DFT results

## intermetallic TiMo<sub>3</sub> (space group P4/mmm, tetragonal)
PBEsol results
volume: 15 Å^3/atom

## antifluorite Rb<sub>2</sub>Te (space group Fm-3m, cubic), -2% uniaxial strain along [001]
PBEsol results
volume: 50 Å^3/atom

## WIr2Al (space group P4/mmm)
PET-MAD-S 1.6 (machine-learned potential) results
volume: 14 Å^3/atom

## hexagonal CdS
MS2 results
volume: 25 Å^3/atom
experiment: volume = 25.12 Å³/atom (diffraction)